Calculated properties

MgZnO2 [P3m1], -1.5% biaxial strain in the (0001) plane by LDA (VWN) → calculated smallest direct gap 1.757 eV; vs experiment: MgZnO2 (alloy, P63mc): band gap = 4.5 eV (film)
AlB3N4 [Imm2], at 4.5 gigapascals by PBE+D3(BJ) → calculated smallest direct gap 2.977 eV
ordered MgS0.25Te0.75 [P-4m2] by optB88-vdW → calculated smallest direct gap 2.334 eV
NaBiS2 (sodium bismuth sulfide) [P-6m2] by HSE06 → calculated smallest direct gap 2.505 eV; vs experiment: NaBiS2 (alloy, Fm-3m): band gap = 1.4 eV (nanostructure, optical absorption)
TiO2 (titanium oxide) [Pca21], at 10 gigapascals by GGA-PBE → calculated smallest direct gap 2.262 eV; vs experiment: TiO2 (anatase, I41/amd) at ambient pressure: smallest direct gap = 3.5 eV
YBi2O4Cl [P4/mmm], +2.25% equibiaxial strain in (110), other strain components zero by PBE0@PBE → calculated smallest direct gap 3.489 eV
berlinite (AlPO4) [P3121], +0.8% isotropic strain within the (0001) plane by PBE0@PBE → calculated smallest direct gap 8.435 eV
SrHF [F-43m], +1.5% isotropic strain within the (001) plane by HSE06@PBE → calculated smallest direct gap 5.917 eV
Ge2Si3 [R-3m], +4.5% biaxial strain in the (11-20) plane, other dimensions held by LDA (remark: doubtful: the gap is so narrow that the bands may be crossed or inverted) → calculated smallest direct gap 0.401 eV
ordered Hg0.5Zn0.5Te [R3m], shear strain of +3% between the [1-100] and [0001] directions by rev-vdW-DF2 (remark: doubtful: the gap is so narrow that the bands may be crossed or inverted) → calculated smallest direct gap 0.024 eV
ordered W0.5Mo0.5O3 [Amm2], -1% isotropic strain within the (001) plane by HSE06@PBE → calculated smallest direct gap 3.135 eV
Bi4PO4I [C2/m], -1% isotropic strain within the (010) plane by GGA-PBEsol → calculated smallest direct gap 0.154 eV
KNbCl6 (potassium niobium chloride) [F-43m], +1.6% isotropic strain within the (001) plane by LDA → calculated smallest direct gap 1.740 eV
ZnGeBr6, atomically thin sheet by LDA → calculated smallest direct gap 1.302 eV
CdO [Fm-3m] by HSE06 → calculated smallest direct gap 2.229 eV; vs experiment: smallest direct gap = 2.29 eV (polycrystal, Burstein-shifted, degenerate n-type, 0.9-1.6e20 electrons per cm3, photocurrent quantum-yield spectra)
VReS4, sheet, +1% biaxial strain in its plane by HSE06 → calculated smallest direct gap 1.781 eV
ordered SnS1.5Se0.5 [Cm], -0.75% isotropic strain within the (100) plane by PBE+D3(BJ) → calculated smallest direct gap 1.174 eV
GeF2 [P212121], -1.5% isotropic strain within the (100) plane by HSE06@PBE → calculated smallest direct gap 5.610 eV
orthorhombic LiInS2, shear strain of +0.75% between the [100] and [010] directions by GGA-PBE → calculated smallest direct gap 2.197 eV; vs experiment: unstrained LiInS2 (Pna21): band gap = 3.56 eV (295 K, optical transmittance)
ScInO3 (scandium indium oxide) [R32] by HSE06 → calculated smallest direct gap 4.773 eV
cubic CaTiO3 [Pm-3m] by HSE03 → calculated smallest direct gap 3.624 eV; vs experiment: CaTiO3 (orthorhombic perovskite, Pnma): smallest direct gap = 3.5 eV (Gamma-Gamma, approximate)
ZrC (zirconium carbide) [P63mc] by HSE06@PBE → calculated smallest direct gap 1.377 eV
Al3B5N8 [C2], +3% isotropic strain within the (100) plane by rev-vdW-DF2 → calculated smallest direct gap 2.915 eV
ordered ScGa0.5Al0.5O3 [Cm] by LDA → calculated smallest direct gap 3.867 eV
MoSSe [P-6m2], uniaxial strain ∥ [0001]: -0.5% by r2SCAN+rVV10 → calculated smallest direct gap 0.989 eV
KSb2NbO6 [P4mm] by HSE06 → calculated smallest direct gap 2.142 eV
SnO2 (tin oxide) [P3121], +1% equibiaxial strain in (10-10), other strain components zero by GGA-PBE → calculated smallest direct gap 1.939 eV; vs experiment: SnO2 (P42/mnm): band gap = 3.7 eV (n-type)
ordered WSe0.5Te1.5 [P3m1], at 4 gigapascals by rev-vdW-DF2 → calculated smallest direct gap 0.911 eV
α-cristobalite SiO2 [P43212], +2% uniaxial strain along [110], other dimensions held by PBE0@PBE → calculated smallest direct gap 7.976 eV; vs experiment: unstrained SiO2 (P42/mnm): optical gap = 8.75 eV (single crystal, 290 K, optical absorption threshold)
1T-HfS2 by PBE0 → calculated smallest direct gap 3.410 eV
GeSi3O8 [P2/m], -3.6% uniaxial strain along [100], other dimensions held by GGA-PBE → calculated smallest direct gap 3.885 eV
ordered Cd0.2Zn0.8S [R3m] by r²SCAN → calculated smallest direct gap 2.119 eV; vs experiment: Cd0.2Zn0.8S (alloy, F-43m): band gap = 3.25 eV (film, 190 nm, optical absorption)